Simulation summary

compound	space group	case	functional	remark	result	measured
wurtzite AlN	P63mc	-	GGA-PBEsol	-	calculated smallest valence-to-conduction band gap at the same k-point 3.960 eV	band gap = 6.2 eV (2H, direct)
tetragonal Ag2Cd	I4/mmm, #139	under biaxial strain of +0.75% in the (001) plane	vdW-DF-cx	-	DOS within ~0.2 eV of EF 0.283 states/eV per atom; energy relative to the unstrained structure 0.539 meV atom⁻¹; average in-plane stress (tensile positive) 0.658 GPa	-
cubic BaTiO3	Pm-3m	-	LDA	-	frequency of the highest optical mode at Γ in the computed cell 759.4 1/cm	-
trigonal HfTa3C2N2	P3m1, #156	-2.4% axial strain along [0001] at fixed cross-section	GGA-PBE	-	DOS within ~0.2 eV of EF 0.392 states/eV per atom; energy relative to the unstrained structure 13.12 meV atom⁻¹; uniaxial stress (tension positive) -15.72 GPa	-
orthorhombic RuPd2Pt3Si3	Amm2, #38	-	r²SCAN	-	DOS within ~0.2 eV of EF 0.421 states/eV per atom	-
rock-salt GeS	Fm-3m	-	GGA-PBEsol	-	atomic volume 19.0 Å^3/atom	GeS (Pnma): volume = 20.48 Å³/atom (diffraction)
matlockite-type BaFCl	-	-	GGA-PBEsol	-	density 4.665 g cm⁻³; avg. NN distance rNN 2.815 Å; lattice parameter a 4.358 Å; c-axis lattice parameter 7.188 Å; average Ba-site bond length (4 nearest neighbors) 2.634 Å	density = 4.51 g/cm³ (tetragonal, 291 K), a = 4.394 Å (PbFCl type)
monoclinic HfPtSe4	C2/m, #12	keeping the TiPtSe4 lattice	r2SCAN+rVV10	-	avg. NN distance rNN 2.554 Å; average Hf-site bond length (6 nearest neighbors) 2.638 Å	-
rhombohedral Ge3Si3N8	R3, #146	-	PET-MAD-S 1.6 (machine-learned potential)	without LO-TO splitting	top zone-centre optical mode 918 1/cm	-
Li6PbO5	I4mm	-	MACE-MPA-0 (machine-learned potential)	without LO-TO splitting	top zone-centre optical mode 599 1/cm	-
cubic Al3GaN4	Pm-3m, #221	under 3 GPa pressure	PET-OMat-S (machine-learned potential)	-	frequency of the lowest Γ-point optical mode (negative values denote imaginary frequencies) 213.1 1/cm	-
trigonal SnGe2SeTe2	P3m1, #156	-	HSE06	-	calculated electronic band gap 0.77 eV	-
orthorhombic AgGaSSe	I212121, #24	-	SevenNet-0 (machine-learned potential)	-	enthalpy of formation -0.48 eV atom⁻¹	-
Ca2TiSnO6	Pmm2	-	GGA-PBEsol	-	atomic volume 12.5 Å^3/atom	-
rhombohedral Ba2LaRuS6	R-3, #148	under 1.5 GPa pressure	r²SCAN	doubtful	DOS within ~0.2 eV of EF 0.201 states/eV per atom; spin polarization near the Fermi level -93.95 %	-
orthorhombic water	Cmc21, #36	-	LDA	doubtful: it includes the strain energy of another functional's geometry	relative energy E_rel (reference: I41/amd structure) -40.93 meV atom⁻¹	-
monoclinic Hf3CN2	C2/m, #12	-	rSCAN	-	DOS within ~0.4 eV of EF 0.246 states/eV per atom	-
hexagonal gadolinium oxide	P-3m1, #164	under biaxial strain of +2% in the (0001) plane	WC+U	-	net magnetic moment μ 2.80 μB/atom	-
Ge2Ga2Se5	P-3m1	-	r²SCAN	doubtful: it includes the strain energy of another functional's geometry	enthalpy of formation -0.35 eV atom⁻¹	-
TiSnSe4	-	atomically thin sheet	PET-OMat-S (machine-learned potential)	-	frequency of the lowest Γ-point optical mode (negative values denote imaginary frequencies) -85.70 1/cm	-
rhombohedral HfGeSi4N8	R3m, #160	under biaxial strain of -2% in the (10-10) plane	r²SCAN	-	calculated smallest valence-to-conduction band gap at the same k-point 2.039 eV	-
tetragonal Na4CaTe2Cl2	I4/mmm, #139	-	GGA-PBE	-	atomic volume 28.6 Å^3/atom	-
demicheleite-(I) (BiSI)	Pnma	-4.5% uniaxial strain along [100], other dimensions held	HSE06@PBE	-	calculated electronic band gap 2.43 eV	unstrained BiSI (Pnma): band gap = 1.59 eV
ZB gallium arsenide	-	-	GGA-PBEsol	-	electron effective mass 0.02 m₀	electron mass = 0.068 m_e (zincblende, 300 K)